Calculated properties

Compound & Space group & Case & Functional & Remark & Result & experiment \\
\hline
ordered Ga0.75Al0.25As0.875Sb0.125 & Cm & - & PBEsol & - & formation enthalpy -0.3 eV atom⁻¹ & - \\
(111)-oriented L12-ordered Pt3Co surface & - & slab thickness = 11.1 Å & PBEsol & - & magnetic moment 0.7 Bohr magnetons per atom & - \\
(0001)-oriented AlCo2Ge2 surface & P-3m1 & slab thickness = 9.4 Å & PBEsol & - & density of states within about 0.2 eV of the Fermi energy 0.432 states/eV per atom & - \\
Cu2Rh & P-3m1 & Fe_Rh, substituted fraction x = 1/9 & LDA & - & density of states within about 0.4 eV of the Fermi energy 0.756 states/eV per atom; largest single-site spin moment (m_max) 2.586 μ_B & - \\
Hf2VN3 & P-3m1 & Ta substituting for V, 1 in 4 & PBEsol & doubtful & density of states within about 0.4 eV of the Fermi energy 0.447 states/eV per atom & - \\
Ag2SiS3 & Cmc2_1 & Fe_Si, substituted fraction x = 1/6 & LDA & doubtful: the moment doesn't fit the electron count, so bands are partly filled on this k-mesh & calculated largest spacing between adjacent energy levels near the Fermi level 0.230 eV; calculated energy separation between the highest filled and lowest empty states 0.000 eV & - \\
(10-11)-oriented AlZn2Ca4 surface & R-3m & slab thickness = 8.7 Å & HSE06 & - & calculated bandgap 0.0 eV & - \\
Bi2Te3-type diindium tritelluride & - & Ti_In, substituted fraction x = 1/14 & rVV10 & - & substitution energy -0.9 eV & - \\
In2Si2O7 (indium disilicate) & Fd-3m & Cu_Si, substituted fraction x = 1/8 & HSE06 & - & calculated energy separation between the highest filled and lowest empty states 1.351 eV; total spin magnetic moment of the cell 1 μ_B; largest single-site spin moment (m_max) 0.537 μ_B & - \\
AlB2-type YB2 & P6/mmm & - & r²SCAN & - & lattice parameter a 3.300 Å; cell parameter along the c axis 3.865 Å & a = 3.304, c = 3.846 Å (diffraction) \\
RuMo2TiN4 & P-3m1 & - & GAM & - & density of states within about 0.2 eV of the Fermi energy 0.726 states/eV per atom & - \\
(110)-oriented Ni4Pd surface & I4/mmm & slab thickness = 9.0 Å & HISS & doubtful: the cells may be in different spin or electronic states, so their differences needn't come from the stated change & magnetic moment 0.8 Bohr magnetons per atom & - \\